First-principles data

We ran SevenNet-0 (machine-learned potential) on WMo$_2$N$_3$ (space group C2/m) and found that its atomic volume is 10.3 Å^3/atom.

We ran DFT-PBEsol on Co$_2$Ni$_3$Si$_{10}$ (space group Immm) (ε_[100] = -3%, uniaxial) and found that its atomic volume is 12.5 Å^3/atom.

When GeBi$_4$Te$_7$ (space group P$\bar{3}$m1) (4 GPa) is calculated with DFT (LDA), the atomic volume is 29.4 Å^3/atom.

We ran DFT-PBEsol on Ir$_3$In (space group Pm$\bar{3}$m) and found that its atomic volume is 15.2 Å^3/atom.

We ran PET-OMat-S+D3(BJ) (machine-learned potential) on ordered CdSe$_{0.25}$Te$_{0.75}$ (space group R3m) (2 GPa) and found that its atomic volume is 31.7 Å^3/atom.

When In$_2$GaNAs$_2$ (space group Imm2) is calculated with revPBE, the atomic volume is 23.4 Å^3/atom.

When ScAlO3 (space group C2/m) (-0.8% biaxial strain in the (001) plane) is calculated with DFT-PBE, the atomic volume is 11.4 Å^3/atom. As measured, unstrained ScAlO3 (Pnma) has a volume of 9.30 Å³/atom (diffraction).

When ordered Ge$_{0.5}$Si$_{0.5}$O$_2$ (space group I4$_1$md) is calculated with DFT-PBE, the atomic volume is 8.9 Å^3/atom.

When AgSbSe2 (space group R-3m) is calculated with PET-OMat-S (machine-learned potential), the atomic volume is 24.2 Å^3/atom.

We ran DFT-r2SCAN on ordered CdSe$_{0.5}$Te$_{0.5}$ (space group R$\bar{3}$m) and found that its atomic volume is 25.6 Å^3/atom.

When TiTaO$_4$ (space group P$\bar{4}$m2) is calculated with DFT-PBE, the atomic volume is 10.5 Å^3/atom.

When YSc$_3$AlN$_5$ (space group Cm) is calculated with PET-OMat-S (machine-learned potential), the atomic volume is 11.7 Å^3/atom.

When Si$_7$C (space group P$\bar{4}$3m) (ε_[001] = +3%, uniaxial) is calculated with GFN1-xTB (tight binding), the atomic volume is 19.1 Å^3/atom.

When Bi2Te3-type indium(III) telluride (space group R$\bar{3}$m) is calculated with PBE+D3(BJ), the atomic volume is 30.0 Å^3/atom. Experimentally, In2Te3 (F-43m) has a volume of 35.18 Å³/atom (diffraction).

When ordered Mg$_{0.5}$Zn$_{0.5}$SiO$_3$ (space group R3) is calculated with rigid-ion Morse (force field), the atomic volume is 9.2 Å^3/atom.

When ordered Hf$_{0.5}$Zr$_{0.5}$N (space group P4/mmm) ((001) in-plane biaxial strain of +2%) is calculated with MS2, the atomic volume is 12.0 Å^3/atom.

We ran SevenNet-l3i5 (machine-learned potential) on AuCuPdSn (space group P3m1) and found that its atomic volume is 19.4 Å^3/atom.

When Y3InN4 (space group R-3m) is calculated with DFT-r2SCAN, the atomic volume is 14.1 Å^3/atom.

When ordered NiP$_{0.5}$As$_{0.5}$ (space group C2/m) (4 GPa) is calculated with DFT-PBEsol, the atomic volume is 12.7 Å^3/atom.

We ran SevenNet-l3i5 (machine-learned potential) on Ba$_2$TiPbO$_6$ (space group Amm2) ((100) in-plane biaxial strain of +2.4%) and found that its atomic volume is 15.8 Å^3/atom.

We ran PET-OMat-S (machine-learned potential) on ordered Cd$_{0.8}$Zn$_{0.2}$S$_{0.4}$Te$_{0.6}$ (space group R3m) and found that its atomic volume is 30.7 Å^3/atom.

When Nb$_3$MoCo$_{12}$ (space group P4/mmm) is calculated with DFT-PBE, the atomic volume is 11.8 Å^3/atom.

When FeCoSi4 (space group R-3m) is calculated with DFT-PBE, the atomic volume is 12.9 Å^3/atom.

We ran DFT-PBEsol on MoRu$_2$Ir$_2$Al$_4$ (space group P3m1) (ε_[0001] = -1.5%, uniaxial) and found that its atomic volume is 16.6 Å^3/atom.

We ran CHGNet 0.3.0 (machine-learned potential) on gamma-Si3N4 (space group Fd-3m) and found that its atomic volume is 8.4 Å^3/atom. In the lab, Si3N4 (P63/m) shows a volume of 10.40 Å³/atom (295 K, diffraction).

When Nb$_2$CN (space group Pm) ((100) in-plane biaxial strain of -3%) is calculated with CHGNet 0.3.0 (machine-learned potential), the atomic volume is 11.1 Å^3/atom.

We ran MACE-MPA-0 (machine-learned potential) on Ca$_3$Au$_3$SbPAs (space group P$\bar{6}$) and found that its atomic volume is 22.4 Å^3/atom.

We ran DFT (LDA) on TiNbO$_4$ (space group I$\bar{4}$m2) (remark: doubtful) and found that its atomic volume is 11.8 Å^3/atom.

We ran MACE-MPA-0 (machine-learned potential) on SnSi$_6$C$_7$ (space group R3m) ((11$\bar{2}$0) in-plane biaxial strain of -2%) and found that its atomic volume is 11.0 Å^3/atom.

When YGa2AlP4 (space group Pm) is calculated with MACE-MPA-0 (machine-learned potential), the atomic volume is 23.0 Å^3/atom.

We ran PET-OMAD-S (machine-learned potential) on w-BN (space group P63mc) (-2% biaxial strain in the (10-10) plane) and found that its atomic volume is 5.7 Å^3/atom. Experimentally, unstrained BN (F-43m) has a volume of 5.91 Å³/atom (diffraction).

When K$_2$LiOs$_2$O$_6$ (space group R$\bar{3}$) is calculated with AM05, the atomic volume is 13.8 Å^3/atom.